First-principles data

In the lab, VIr3 (Pm-3m) shows a volume of 13.83 Å³/atom (diffraction). When VIr3 (space group Pm-3m, #221) is calculated with DFT (r2SCAN), the volume is 13.8 Å³ per atom.
When La3AlC3 (space group Pmma, #51) is calculated with DFT (r2SCAN), the volume is 22.0 Å³ per atom.
When BaBi2O4 (space group C2/m) is calculated with r²SCAN+rVV10, the volume is 18.9 Å³ per atom.
Experiment gives In6Se7 (P21) a volume of 25.55 Å³/atom (diffraction). When In6Se7 (space group P21/m, #11) is calculated with DFT (r2SCAN), the volume is 26.4 Å³ per atom.
We ran r²SCAN+rVV10 on Y3Cu2 (space group P4/mbm) and found that its volume is 23.3 Å³ per atom.
When Ca3TaN3 (space group Cmcm, #63) is calculated with DFT (r2SCAN), the volume is 17.1 Å³ per atom.
When LiMgFeO3 (space group Imm2, #44) is calculated with r²SCAN+U, the volume is 9.0 Å³ per atom.
When Sr6ScGa(BO3)6 (space group R-3) is calculated with DFT (r2SCAN), the volume is 11.9 Å³ per atom.